| crystal | space group | case | method | calculated band gap [eV] | measured |
|---|---|---|---|---|---|
| palladium indium germanide (Pd₅In₂Ge) | Pbam, no. 55 | (1 0 0) face, 8.4 Å thick film | hybrid DFT (HSE06) | 0.00 | - |
| Fe-Al compound Fe₅Al₆ | Immm, no. 71 | (0 0 1) face, 5.9 Å thick film | PBEsol+SOC | 0.00 | - |
| wurtzite GaSb | P6₃mc, no. 186 | - | B3LYP | 0.91 | GaSb (P63mc): band gap 0.84 eV (nanostructure, monochromated valence EELS onset) |
| Rh-In-Bi compound RhInBi | F4̄3m, no. 216 | (1 1 0) face, 20.5 Å thick film | hybrid DFT (HSE06) | 0.00 | - |
| Sb₂Te₅ | C2/m, no. 12 | freestanding sheet, 2-layer | r2SCAN+D3(BJ) | 0.81 | - |
| Al₂CdZnCu₄Te₈ | Amm2, no. 38 | - | DFT (r2SCAN) | 0.00 | - |
| rutile SnO₂ | - | (1 0 1) face, 5.3 Å thick film | hybrid DFT (HSE06) | 2.41 | bulk SnO2 (tetragonal, P42/mnm): band gap 3.54 eV (300 K) |
| Zr6MoRh | I4/mmm | (100) surface, 11.6 Å film | r2SCAN+D3(BJ)-ATM | 0.00 | - |